Computed values

formula, space group, case, experimental value, method, remark, result
GaAlCO, P3m1, at 15 GPa, -, RPBE, -, atomic volume 11.5 Å3/atom
scandium orthotantalate, "Cmc21, orthorhombic", -1.5% uniaxial deformation along [010], -, GGA-PBEsol, -, strain energy 0.731 meV per atom; applied uniaxial stress (σ > 0 for tension) -1.119 GPa
manganese thiophosphate, "C2/m, monoclinic", +2.25% uniaxial deformation along [010], "MnPS3 (C2/m): a = 6.077, b = 10.524, c = 6.796 Å (on the paper's own axes)", r2SCAN+rVV10, -, a 5.985 Å; lattice constant b 10.67 Å; unit-cell parameter c 6.738 Å; density 2.934 g/cm3; average nearest-neighbor distance 2.140 Å; d_min(S–first shell) 2.024 Å
InSc2AlN4, P3m1, -, -, GGA-PBE, -, atomic volume 13.9 Å3/atom
NaCl-type hafnium(IV) carbide, -, -2% uniaxial deformation along [001], -, GGA-PBEsol, without LO-TO splitting, highest Γ-point phonon frequency 526 cm⁻¹
BiO6Sn2Ta, "Amm2, orthorhombic", -, -, GGA-PBEsol, -, CBM effective mass 0.72 m_e
B5GaN4P2, "Cm, monoclinic", -, -, LDA, -, atomic volume 12.3 Å3/atom
TiO2, P3221, +2.4% biaxial strain in the (11-20) plane, "unstrained TiO2 (anatase, I41/amd): hole mass 0.8 m_e", GGA-PBEsol, doubtful, hole effective mass (harmonic mean over directions) 1.676 m_e